Computed values

crystal, symmetry, system, method, remark, result, experiment
Sr₂PdO₃, "Immm, #71", "(100) facet, 5.4 Å thick", GGA-PBE, -, ⟨d_NN⟩ 2.133 angstrom; film thickness measured between the outermost atomic centers 3.654 angstrom; shortest interatomic contact 2.016 angstrom, -
strontium titanium oxide, "Pm, #6", "point defect Bi_Ti, 1 out of 6", r²SCAN, -, total magnetic moment per cell 1 μ_B; maximum local spin moment 0.131 μ_B, -
GaAl₃N₄, "P4̄3m, #215", -, PBEsol+D3(BJ), -, calculated widest band gap in the vicinity of the Fermi level 3.313 eV; calculated highest occupied to lowest unoccupied eigenvalue gap 3.313 eV, "Al0.75Ga0.25N (alloy, wurtzite, P63mc): band gap = 5.25 eV (film, 300 K, deep-UV photoluminescence)"
KSi3P3, Pnma, -, PET-OMAD-S (machine-learned potential), -, Θ_D (elastic) 332.4 K, -
MgCoO₂, "Pmn2₁, #31", "(100) facet, 8.2 Å thick", GGA-PBE, not the ground state, maximum local spin moment 2.368 μ_B, -
hafnium mononitride, "P6₃/mmc, #194", "(101̄0) facet, 10.8 Å thick", GGA-PBEsol, -, density of states within about 0.2 eV of the Fermi energy 0.373 states/eV per atom, -
PtAl, -, "(110) film, about 13 Å thick, with Ge for the outermost Al", GGA-PBEsol, -, calculated band gap 0.00 eV, -
WMoS3Te, P3m1, "neutral Mo-on-W antisite, 24-atom cell, from the pure elements", GGA-PBE, doubtful: it includes the strain energy of another functional's geometry, ΔE_f -0.43 eV, -
Zr₂PtZn, "P4mm, #99", "(110) facet, 7.1 Å thick", GGA-PBEsol, -, calculated band gap 0.00 eV, -
LiCaMg₃B₃N₆, "R3̄m, #166", -, LDA, doubtful: it includes the strain energy of another functional's geometry, formation energy per atom -1.09 eV/atom, -
MgCdTe₂, "R3m, #160", "(112̄0) facet, 4.6 Å thick", HSE06@PBE, -, calculated band gap 3.11 eV, -
aluminum nitride, "F4̄3m, #216", "(110) facet, 9.3 Å thick", PBE+D3(BJ), -, E_vac − E_VBM 5.66 eV, "AlN (P63mc): ionisation energy = 9.5 eV (air-exposed epitaxial film, unchanged after sputter and anneal, synchrotron ARUPS)"